{"compound": "LuRhPtAu", "space_group": "Pmmm", "method": "PET-MAD-S 1.6 (machine-learned potential)", "remark": "without LO-TO splitting", "highest optical phonon frequency at Γ [1/cm]": 177}
{"compound": "Ba2Zn2SiPb", "space_group": "P-6m2", "system": "+2.25% shear strain between [1-100] and [11-20]", "method": "hybrid DFT (HSE06)", "remark": "without LO-TO splitting", "highest optical phonon frequency at Γ [1/cm]": 225}
{"compound": "AgAlSe2", "space_group": "R-3m", "method": "DFT (LDA)", "computed band gap [eV]": 0.78, "experiment": "AgAlSe2 (chalcopyrite, I-42d): band gap 2.55 eV"}
{"compound": "Pt2CuZn", "space_group": "Pmm2", "method": "SevenNet-0 (machine-learned potential)", "softest optical mode frequency at q = 0 (negative if unstable) [1/cm]": 19.03}
{"compound": "Au2 Co1 Cu1 Sn2", "space_group": "Immm", "system": "uniaxial strain ε = -0.75% along [100]", "method": "DFT-PBEsol", "remark": "not the ground state", "density of states within about 0.2 eV of the Fermi energy [states/eV per atom]": 0.619, "degree of spin polarisation around E_F [%]": -32.86, "largest local magnetic moment (spin contribution) [Bohr magnetons]": 0.881, "E_strain [meV per atom]": 0.250, "tension-positive uniaxial stress [GPa]": -0.585}
{"compound": "ordered InTe₀.₅S₀.₅", "space_group": "P1", "method": "SevenNet-l3i5+D3(BJ) (machine-learned potential)", "average volume per atom [Å3/atom]": 29.2}
{"compound": "Al1 Pd5", "space_group": "C2/m", "method": "DFT-PBEsol", "remark": "without LO-TO splitting", "highest optical phonon frequency at Γ [1/cm]": 245}
{"compound": "zinc-blende gallium nitride", "system": "biaxially strained by +2.4% in the (110) plane", "method": "PBEsol+D3(BJ)", "softest optical mode frequency at q = 0 (negative if unstable) [1/cm]": 507.5, "mean electronic dielectric constant ε_∞": 6.162, "polarization-averaged long-wavelength refractive index": 2.482, "experiment": "unstrained GaN (cubic, F-43m): refractive index 2.312 (extrapolated to infinite wavelength); unstrained GaN (zinc blende, F-43m): electronic permittivity 5.35 (single crystal, 300 K)"}
{"compound": "Ag2 Au2 O4 Pb1 Sn1", "space_group": "C2", "system": "biaxially strained by +1% in the (001) plane", "method": "hybrid DFT (HSE06)", "computed band gap [eV]": 1.60}
{"compound": "TiRhAs", "space_group": "F-43m", "method": "DFT-PBEsol", "softest optical mode frequency at q = 0 (negative if unstable) [1/cm]": 222.2, "mean electronic dielectric constant ε_∞": 18.53, "polarization-averaged long-wavelength refractive index": 4.304, "birefringence Δn (n_e − n_o)": 0.000}
{"compound": "Ta6V2CrCo3", "space_group": "Immm", "method": "DFT (r2SCAN)", "remark": "doubtful", "average volume per atom [Å3/atom]": 14.8}
{"compound": "Al1 Mo3", "space_group": "Immm", "method": "MACE-MPA-0 (machine-learned potential)", "B_0 [GPa]": 240}
{"compound": "platinum ditelluride", "space_group": "Pnnm", "method": "HISS", "softest optical mode frequency at q = 0 (negative if unstable) [1/cm]": 36.06}
{"compound": "Mg3 O2 Se1", "space_group": "Immm", "method": "DFT-PBEsol", "remark": "doubtful", "harmonic mean of the directional hole effective masses [m0]": 0.436}
{"compound": "phosphorus", "space_group": "Amm2", "system": "biaxially strained by +2% in the (001) plane", "method": "HSE06+D3(BJ)", "computed band gap [eV]": 1.64, "experiment": "unstrained P (orthorhombic layered black phosphorus, Cmce): band gap 0.3 eV (electrical measurements)"}
{"compound": "In3 Na1 P2 Te2", "space_group": "P-4m2", "system": "biaxially strained by -2% in the (001) plane", "method": "hybrid DFT (HSE06)", "perpendicular strain ε_⊥ along the (001) normal [%]": 1.893}
{"compound": "Hf1 Mo3 V2", "space_group": "Cmmm", "method": "DFT-PBEsol", "B_0 [GPa]": 208}
{"compound": "Cr1 O6 Sr2 Ta1", "space_group": "I4/m", "method": "Hartree-Fock", "remark": "not the ground state; doubtful: the step to a band edge, which was taken from another method's bands, may not hold here", "computed band gap [eV]": 13.18}
{"compound": "Au3 Ca1 Mg2", "space_group": "P4/mmm", "method": "HSE12", "remark": "without LO-TO splitting", "highest optical phonon frequency at Γ [1/cm]": 244}
{"compound": "ordered GaP₀.₂As₀.₂Sb₀.₆", "space_group": "R3m", "system": "uniaxial strain ε = +1% along [11-20]", "method": "PET-OMat-S (machine-learned potential)", "remark": "without LO-TO splitting", "highest optical phonon frequency at Γ [1/cm]": 327}
{"compound": "Al1 Ca1 In1", "space_group": "P-62m", "method": "PET-OMat-S (machine-learned potential)", "isotropic shear modulus μ (Hill approximation) [GPa]": 20.62, "Young's modulus E in the Hill approximation [GPa]": 53.14, "c11 [GPa]": 69.26, "c12 [GPa]": 21.17, "c13 [GPa]": 36.76, "c33 [GPa]": 49.36}
{"compound": "Sr2TeBr2", "space_group": "R-3m", "system": "+2.25% uniaxial strain along [0001]", "method": "rVV10", "softest optical mode frequency at q = 0 (negative if unstable) [1/cm]": 52.92}
{"compound": "Mn2FeGa", "space_group": "F-43m", "system": "-2% biaxial strain in the (001) plane", "method": "revTPSS", "density of states within about 0.2 eV of the Fermi energy [states/eV per atom]": 1.056, "⟨v_F⟩ [10⁵ m/s]": 1.580, "degree of spin polarisation around E_F [%]": 12.76, "largest local magnetic moment (spin contribution) [Bohr magnetons]": 2.903}
{"compound": "Ba1 Br6 Ni1 Zn1", "space_group": "P312", "method": "WC", "remark": "without LO-TO splitting", "highest optical phonon frequency at Γ [1/cm]": 197}
{"compound": "Na1 S2 Sc1", "space_group": "R3m", "method": "DFT-PBEsol", "Debye temperature from elastic wave velocities [K]": 399.1}
{"compound": "Ti2Ag", "space_group": "I4/mmm", "method": "RPA@r²SCAN", "enthalpy of formation [eV atom⁻¹]": -0.06, "experiment": "formation enthalpy -6.901 kJ/mol, or -0.02384 eV/atom (powder, direct synthesis calorimetry)"}
{"compound": "Eu1 Se1 Sn1 Te1", "space_group": "R-3m", "method": "PET-OMat-S (machine-learned potential)", "softest optical mode frequency at q = 0 (negative if unstable) [1/cm]": 15.47}
{"compound": "Ca3 O8 Ta2", "space_group": "R-3m", "method": "DFT (r2SCAN)", "largest normal-mode wavenumber at the simulation cell's Brillouin-zone center [1/cm]": 923.0}
{"compound": "Sr2CaInN", "space_group": "P4/mmm", "method": "MACE-MPA-0 (machine-learned potential)", "isotropic shear modulus μ (Hill approximation) [GPa]": 23.44, "Young's modulus E in the Hill approximation [GPa]": 58.78, "c11 [GPa]": 65.66, "c12 [GPa]": 27.22, "c13 [GPa]": 27.14, "c33 [GPa]": 64.09}
{"compound": "Sc2IrPd", "space_group": "P4/mmm", "method": "RPA@PBEsol", "remark": "doubtful: it includes the strain energy of another functional's geometry", "enthalpy of formation [eV atom⁻¹]": -1.00}
{"compound": "LaPt4Al3", "space_group": "R-3m", "system": "+2.25% biaxial strain in the (11-20) plane, other dimensions held", "method": "PET-OMat-S (machine-learned potential)", "remark": "without LO-TO splitting", "highest optical phonon frequency at Γ [1/cm]": 318}
{"compound": "Al1 Ga4 In2 P7", "space_group": "Imm2", "system": "uniaxial strain ε = -1% along [100]", "method": "DFT (r2SCAN)", "softest optical mode frequency at q = 0 (negative if unstable) [1/cm]": 53.01, "mean electronic dielectric constant ε_∞": 9.155, "polarization-averaged long-wavelength refractive index": 3.026}